Computed values

1. monoclinic CdBi2GeO6 in Cc: DFT-HSE06 net spin moment 0.0 μB/atom
2. monoclinic SnZr2O6 in C2/m: DD-r²SCANH with spin-orbit coupling theoretical E_gap 5.2 eV
3. Th5Sc2Ir3 in P4/mbm: DFT-r2SCAN volume per atom 27 Å^3/atom
4. monoclinic magnesium indium selenide in P2_1/m: r²SCAN, of the electrons alone, at long wavelengths refractive index (RI) 2.484, double refraction 0.189
5. hexagonal lithium iodide: DFT-r2SCAN volume per atom 33 Å^3/atom; vs measured: LiI (Fm-3m): volume 27.00 Å³/atom (diffraction)
6. tetragonal Ba2OSe in P4/nmm: HSE06+D3 volume per atom 28 Å^3/atom
7. L12 Ir3Sc: r²SCAN, for the best-conducting or the mean polarisation lowest plasmon energy (best-conducting or mean polarization) 12.85 eV
8. cubic CoMgNaH6 in F-43m: DFT-r2SCAN volume per atom 8 Å^3/atom
9. CsCl-type indium monotelluride: r²SCAN+rVV10 solar absorptance of a flat surface 42 %, −Re(ε)/Im(ε) at a wavelength of 633 nm 0.06, reflectance R at λ = 633 nm 46 %, daylight transmittance at a film thickness of 10 nm 45 %, reflectance difference between polarizations at 633 nm 0 points
10. MgHg2MnTe4 in I-42m: r²SCAN+rVV10 electron effective mass m* 0.14 m_e
11. KGa2I3Br4 in P1: evGW0 from r²SCAN evGW0 direct band gap 5.68 eV
12. orthorhombic AgMoO6As in Pnma: DFT-r2SCAN theoretical Kane energy parameter of the lowest vertical band-to-band transition 0.02 eV